First-principles data

With DFT-PBE, we obtain for Li2FeP2S6 (space group #149) a volume per atom of 19.2 A^3/atom.
Calculations on Tl2HCl (space group #127) with DFT-PBE yield a volume per atom of 25.8 A^3/atom.
With MEAM (force field), we obtain for Fe3Co2Ni (space group #123) (-1.5% biaxial strain in the (001) plane) a volume per atom of 11.6 A^3/atom.
Calculations on ScGaN2 (space group C2) with DFT-PBE yield a volume per atom of 10.7 A^3/atom.
Calculations on ordered Ge0.75Si0.25 (space group #164) (+0.8% uniaxial strain along [0001]) with RPBE yield a volume per atom of 23.8 A^3/atom.
With PET-MAD-S 1.6 (machine-learned potential), we obtain for TiRuAs (space group #189) (at 2 GPa) a volume per atom of 14.7 A^3/atom.
With rev-vdW-DF2, we obtain for Ge2BiSb3Te8 (space group #8) a volume per atom of 31.9 A^3/atom.
With PBE+U, we obtain for Eu3Pd3Bi4 (space group #220) a volume per atom of 27.8 A^3/atom.
With DFT-PBE, we obtain for VWO5 (space group I4mm) (at 6 GPa) a volume per atom of 16.2 A^3/atom.
With EAM (force field), we obtain for NiPd (space group #221) a volume per atom of 13.3 A^3/atom.
With rev-vdW-DF2, we obtain for SnMgSTe (space group #160) (-1% biaxial strain in the (0001) plane) a volume per atom of 25.3 A^3/atom.
Calculations on B2 TiPt (space group #221) with MACE-MPA-0 (machine-learned potential) yield a volume per atom of 16.1 A^3/atom. As measured, it has a volume of 16.26 Å³/atom (diffraction).
With MACE-MPA-0 (machine-learned potential), we obtain for Ga4Al2P5Sb (space group #8) (-1.6% biaxial strain in the (010) plane) a volume per atom of 21.7 A^3/atom.
Calculations on RuNi (space group #166) (+1% biaxial strain in the (0001) plane) with SevenNet-0 (machine-learned potential) yield a volume per atom of 12.7 A^3/atom.
Calculations on In2GaPSb2 (space group #156) with r2SCAN+D4 yield a volume per atom of 29.5 A^3/atom.
With DFT-PBEsol, we obtain for CuS (space group P63mc) a volume per atom of 17.0 A^3/atom. Measurements on CuS (P63/mmc) find a volume of 16.82 Å³/atom (55 K, diffraction).
Calculations on ordered Zr0.8Hf0.2O2 (space group #166) (+2% biaxial strain in the (0001) plane) with PET-OMAD-S (machine-learned potential) yield a volume per atom of 10.9 A^3/atom.
Calculations on KLaSn2O6 (space group #38) (-2% biaxial strain in the (010) plane) with DFT-PBE yield a volume per atom of 13.5 A^3/atom.
With bond-order (force field), we obtain for ordered Cd0.5Zn0.5Te (space group #156) (+3% biaxial strain in the (0001) plane) a volume per atom of 31.9 A^3/atom.
Calculations on Bi3TiAl2O9 (space group #123) (at 8 GPa) with MACE-MPA-0 (machine-learned potential) yield a volume per atom of 11.0 A^3/atom.
With AM05, we obtain for cubic cesium germanium bromide a volume per atom of 33.6 A^3/atom.
Calculations on PdNiGeSi (space group #11) (+3% biaxial strain in the (001) plane) with DFT-PBE yield a volume per atom of 14.8 A^3/atom.
Calculations on WTiS2Te2 (space group #187) with DFT (LDA) yield a volume per atom of 20.4 A^3/atom.
With PET-MAD-S 1.6 (machine-learned potential), we obtain for ordered NbW0.5Mo0.5 (space group #25) (at 4 GPa) a volume per atom of 16.5 A^3/atom.